DFT results

* tetragonal BaSrTi2O6 (BST50) in P4/mmm, at 6 GPa: PBE V/N 12.3 Å^3/atom
* trigonal Ti3Ta5C4 in P3m1, -3% biaxial strain in the (0001) plane: r2SCAN V/N 12.9 Å^3/atom
* rhombohedral TiHfSiN in R3m: PBEsol V/N 13.5 Å^3/atom
* α-scandium, at 6 GPa: PBEsol V/N 21.6 Å^3/atom [observed: Sc (P63/mmc) at ambient pressure: volume = 24.81 Å³/atom (diffraction)]
* PtPdSi2 in Pmc21: SevenNet-0 (machine-learned potential) V/N 15.3 Å^3/atom
* ZrNbF6 in Fm-3m: LDA V/N 16.8 Å^3/atom
* rhombohedral ordered Sn0.3Si0.7 in R3m, +1.5% biaxial strain in the (0001) plane: LDA V/N 23.8 Å^3/atom
* orthorhombic In3BP2As2 in Pmm2: LAK V/N 23.8 Å^3/atom
* tetragonal perovskite barium titanium oxide, at 8 GPa: rigid-ion Morse (force field) V/N 12.3 Å^3/atom [observed: BaTiO3 (P4mm) at ambient pressure: volume = 12.85 Å³/atom (diffraction)]
* monoclinic Ga2NAs in Cm, -0.5% biaxial strain in the (001) plane: MACE-MPA-0 (machine-learned potential) V/N 17.2 Å^3/atom
* monoclinic Nb3WC2 in Cm: PBEsol V/N 13.4 Å^3/atom
* rhombohedral V2CSi in R-3m: r2SCAN V/N 11.4 Å^3/atom
* orthorhombic Se2MoO9 in Cmmm: PBEsol V/N 13.1 Å^3/atom
* GaAlN2 in R3m, R3m order with 25% unlike pairs: PBE V/N 11.2 Å^3/atom
* monoclinic Ti2TaNb3N6 in Cm, -2.4% biaxial strain in the (100) plane: PET-OMat-S (machine-learned potential) V/N 10.3 Å^3/atom
* PdAuSn8 in C222: PBE V/N 25.6 Å^3/atom
* MnCoNi2 in Pmmm, -3% uniaxial strain along [100]: SevenNet-l3i5 (machine-learned potential) V/N 11.1 Å^3/atom
* tetragonal YMnGa in P4/nmm: PET-OMat-S (machine-learned potential) V/N 19.8 Å^3/atom
* alpha-manganese sulphate, spins alternating (001) planes: AM05 V/N 11.8 Å^3/atom [observed: MnSO4 (Cmcm): volume = 12.09 Å³/atom (diffraction)]
* MgMnTe2 in Cm: SevenNet-l3i5 (machine-learned potential) V/N 33.5 Å^3/atom
* cubic perovskite BaRuO3 in Pm-3m: CHGNet 0.3.0 (machine-learned potential) V/N 13.4 Å^3/atom [observed: BaRuO3 (R-3m): volume = 13.78 Å³/atom (diffraction)]
* monoclinic B6P5N in Cm: r2SCAN V/N 10.6 Å^3/atom
* 3R-MoS2 in R3m: LDA V/N 16.8 Å^3/atom [observed: volume = 17.73 Å³/atom (diffraction)]
* tetragonal ordered Sn0.25Si0.25Ge0.5 in P-4m2, +2% biaxial strain in the (001) plane: PET-MAD-S 1.6 (machine-learned potential) V/N 25.4 Å^3/atom